First-principles data

When Co3InN (space group Pm-3m) is calculated with DFT-r2SCAN (remark: doubtful), the volume is 11.2 Å³/atom.
When Sn3SiGe4 (space group P-43m) is calculated with PET-MAD-S 1.6 (machine-learned potential), the volume is 26.9 Å³/atom.
We ran DFT-PBEsol on orthorhombic TiNbCu₄ (space group Amm2, #38) and found that its volume is 13.3 Å³/atom.
We ran PBE+D3(BJ) on orthorhombic GaAl₂PAs₂ (space group Imm2, #44) and found that its volume is 22.0 Å³/atom.
When cubic BaSrGaVO₆ (space group F4̄3m, #216) is calculated with PET-MAD-S 1.6 (machine-learned potential), the volume is 11.9 Å³/atom.
We ran MACE-MPA-0 (machine-learned potential) on monoclinic HfTiSe₄ (space group Pc, #7) and found that its volume is 21.8 Å³/atom.
We ran MACE-MPA-0 (machine-learned potential) on rhombohedral BaScAlB₂O₇ (space group R3, #146) and found that its volume is 16.6 Å³/atom.
We ran PET-MAD-S 1.6 (machine-learned potential) on hexagonal LaIr₃B₂ (space group P6/mmm, #191) and found that its volume is 13.8 Å³/atom. Experiment gives LaIr3B2 (P6/mmm) a volume of 13.82 Å³/atom (diffraction).